Computed values

Formula; Symmetry; System; Method; Remark; Result; measured
Ta5Sb4; I4/m, no. 87; -; r2SCAN; -; "lattice constant a 10.31 Å; cell parameter along the c axis 3.567 Å; ρ_calc 12.19 g/cc; mean NN distance 2.808 Å; minimum distance between any two atoms 2.792 Å"; a = 10.248, c = 3.546 Å (Ti5Te4 type)
TaWS2Te2; P3m1, no. 156; As incorporated on the Te sublattice (site 2 of 4), 1 out of 12; r2SCAN+D3(BJ); -; "lattice constant a 3.361 Å; cell parameter along the c axis 26.61 Å; mean distance between the dopant and its 3 nearest neighbours 2.614 Å; change in cell volume per atom -1.350 %"; -
Co3GaAl2; P4/mmm; Cu substituting for Ga, 1 in 4; r2SCAN; -; "lattice constant a 2.826 Å; cell parameter along the c axis 8.468 Å; mean distance between the dopant and its 8 nearest neighbours 2.461 Å; change in cell volume per atom -0.584 %"; -
MgMoFe4; F-43m, no. 216; W incorporated on the Mo sublattice, 1 out of 4; r2SCAN; doubtful; "lattice constant a 6.816 Å; mean distance between the dopant and its 16 nearest neighbours 2.851 Å; change in cell volume per atom -0.383 %"; -
Zr4PtAg; P4/mmm, no. 123; Ni incorporated on the Pt sublattice, 1 out of 4; r2SCAN; -; "lattice constant a 3.312 Å; cell parameter along the c axis 11.21 Å; mean distance between the dopant and its 8 nearest neighbours 2.840 Å; change in cell volume per atom -0.902 %"; -
D022 titanium trialuminide; -; Zr incorporated on the Al sublattice (site 1 of 2), 1 out of 27; r2SCAN; -; "lattice constant a 3.860 Å; cell parameter along the c axis 8.539 Å; mean distance between the dopant and its 12 nearest neighbours 2.881 Å; change in cell volume per atom 1.619 %"; -
GaAlS3; Pnma, no. 62; -; r2SCAN; -; "lattice constant a 9.843 Å; b-axis lattice constant 3.572 Å; cell parameter along the c axis 11.88 Å"; -
BiGaO3; Pmc2_1, no. 26; Sn incorporated on the Bi sublattice, 1 out of 6; r2SCAN; -; "lattice constant a 3.604 Å; b-axis lattice constant 5.851 Å; cell parameter along the c axis 6.108 Å; mean distance between the dopant and its 6 nearest neighbours 2.274 Å; change in cell volume per atom 0.150 %"; -
Cr2MnPd9; P4/mmm, no. 123; Zn incorporated on the Pd sublattice (site 3 of 4), 1 out of 36; r2SCAN; -; "lattice constant a 3.905 Å; cell parameter along the c axis 11.60 Å; mean distance between the dopant and its 12 nearest neighbours 2.724 Å; change in cell volume per atom -0.322 %"; -
IrPTe; P2_13, no. 198; -; r2SCAN; -; lattice constant a 6.063 Å; -
CaMgLa2; P4/mmm; -; r2SCAN; -; "lattice constant a 4.054 Å; cell parameter along the c axis 8.724 Å; ρ_calc 3.963 g/cc; mean NN distance 3.513 Å; minimum distance between any two atoms 3.414 Å"; -
AgCuCdSiTe4; I-4, no. 82; -; r2SCAN; -; "lattice constant a 6.264 Å; cell parameter along the c axis 12.10 Å"; -
Zn3AsBr2I; Pm; Se substituting for I, 1 in 4; r2SCAN; -; "lattice constant a 6.730 Å; b-axis lattice constant 4.002 Å; cell parameter along the c axis 7.317 Å; mean distance between the dopant and its 3 nearest neighbours 2.382 Å; change in cell volume per atom -3.648 %"; -
HfRh6Ga; P4/mmm, no. 123; -; r2SCAN; -; "lattice constant a 5.485 Å; cell parameter along the c axis 3.838 Å"; -
V2Nb3Ta2C7; R3m, no. 160; Ge incorporated on the C sublattice (site 6 of 7), doped with 14.3% germanium; r2SCAN; -; "lattice constant a 3.117 Å; cell parameter along the c axis 57.69 Å; mean distance between the dopant and its 6 nearest neighbours 2.827 Å; change in cell volume per atom 9.283 %"; -
AgCuAl3; I4mm, no. 107; -; r2SCAN; -; "lattice constant a 2.794 Å; cell parameter along the c axis 19.34 Å; ρ_calc 5.550 g/cc; mean NN distance 2.675 Å; minimum distance between any two atoms 2.585 Å"; -
Cd6HgS5Se2; R3m, no. 160; -; r2SCAN; -; "lattice constant a 4.211 Å; cell parameter along the c axis 72.28 Å"; -
hexagonal digallium trisulfide; P6_1, no. 169; -; HSE06; -; "lattice constant a 6.522 Å; cell parameter along the c axis 18.16 Å"; a = 6.385, c = 18.04 Å (diffraction structure determination)
Mg2Cd4ZnSe7; R3m, no. 160; -; r2SCAN; -; "lattice constant a 4.247 Å; cell parameter along the c axis 73.11 Å"; -
MgY2Rh3; P-3m1, no. 164; -; r2SCAN; -; "lattice constant a 4.692 Å; cell parameter along the c axis 11.50 Å"; -
CaIrO3-type magnesium metagermanate; -; P incorporated on the Mg sublattice, 1 out of 6; r2SCAN; -; "lattice constant a 2.855 Å; b-axis lattice constant 9.719 Å; cell parameter along the c axis 7.642 Å; mean distance between the dopant and its 8 nearest neighbours 2.331 Å; change in cell volume per atom 15.55 %"; -
Hf2FePtSb2; I-42d, no. 122; -; HSE06; -; "lattice constant a 6.201 Å; cell parameter along the c axis 12.27 Å; ρ_calc 11.99 g/cc; mean NN distance 2.637 Å; Pt–neighbour distance averaged over the 8 closest atoms 2.731 Å"; -
CaRu2P2; I4/mmm, no. 139; -; r2SCAN; -; "lattice constant a 4.046 Å; cell parameter along the c axis 9.845 Å"; a = 4.044 Å (122-type tetragonal, powder XRD)
Rb2N3I; P4/mbm, no. 127; Te incorporated on the I sublattice, 1 out of 8; HSE06; -; "lattice constant a 6.330 Å; cell parameter along the c axis 8.229 Å; mean distance between the dopant and its 18 nearest neighbours 4.116 Å; change in cell volume per atom 0.305 %"; -
Sr3Zn8Ga3; P-1; -; r2SCAN; -; "lattice constant a 4.467 Å; b-axis lattice constant 8.389 Å; cell parameter along the c axis 8.493 Å"; -
MgCrGaS4; Imma, no. 74; As incorporated on the S sublattice (next to 1 Cr, 2 Ga and 1 Mg), 1 out of 16; r2SCAN; -; "lattice constant a 7.178 Å; b-axis lattice constant 7.228 Å; cell parameter along the c axis 10.46 Å; mean distance between the dopant and its 4 nearest neighbours 2.528 Å; change in cell volume per atom 1.039 %"; -
ScZrN2; P4/mmm, no. 123; -; r2SCAN; -; "lattice constant a 3.213 Å; cell parameter along the c axis 4.530 Å"; -
NbW3S6Se2; P3m1, no. 156; -; r2SCAN+D3(BJ); -; "lattice constant a 3.239 Å; cell parameter along the c axis 25.01 Å"; -
orthorhombic potassium trifluoromanganate; Pnma, no. 62; -; r2SCAN; not the ground state; "lattice constant a 5.894 Å; b-axis lattice constant 8.354 Å; cell parameter along the c axis 5.915 Å"; a = 5.888 Å (10 K, neutron powder diffraction, on the paper's own axes)
TiNb2Ge2; P4/mbm, no. 127; -; r2SCAN; -; "lattice constant a 6.781 Å; cell parameter along the c axis 3.567 Å; ρ_calc 7.673 g/cc; mean NN distance 2.590 Å; minimum distance between any two atoms 2.548 Å"; -
In6GaSb7; C2/m; Zn substituting for In (site 1 of 3), 1 in 18; r2SCAN; -; "lattice constant a 13.95 Å; b-axis lattice constant 4.248 Å; cell parameter along the c axis 12.97 Å; change in cell volume per atom -0.755 %"; -
KAlSiO4; I-4; Ge substituting for Al, 1 in 4; HSE06; -; "lattice constant a 5.356 Å; cell parameter along the c axis 7.712 Å; mean distance between the dopant and its 4 nearest neighbours 1.904 Å; change in cell volume per atom 1.843 %"; -